Computed values

Formula	Symmetry	lab value	Theory	Result
cubic Zn3Sb2Se6	I-43m, no. 217	-	r2SCAN meta-GGA	D_calc 4.74 g/cm3; ΔE vs. competing phases 11 meV per atom; cohesive energy (E_coh) 2.83 eV/atom
orthorhombic Mn5Ni	Amm2, no. 38	-	r2SCAN+DMFT at 600 K with a fixed double counting, paramagnetic, with an assumed rate for phonons	ρ(T = 600 K) calculated within DMFT 130 uOhm cm; DMFT Seebeck coefficient at 600 K -1 μV/K
orthorhombic BeAlTiO4	Pnma, no. 62	-	r2SCAN+U	heat of formation -3.22 eV/atom
TlScZr2Se6	R-3	-	HSE06 hybrid DFT	computed minimum vertical gap between the valence and conduction bands 2.16 eV
tetragonal TlIn2Bi	P4/mmm, no. 123	-	r2SCAN meta-GGA	heat of formation 0.03 eV/atom
Y3AlB	Pm-3m	-	r2SCAN meta-GGA	bulk modulus B0 62 GPa
AlN	F-43m	AlN (P63mc): shear modulus 127 GPa (ceramic, hot pressed, 1% porosity); AlN (hexagonal, P63mc): Young's modulus 330 GPa	r2SCAN+rVV10	shear modulus of elasticity 132 GPa; elastic modulus 327 GPa
aragonite (calcium carbonate)	-	volume 12.53 Å³/atom (diffraction)	r2SCAN meta-GGA	volume 11.2 Å³ per atom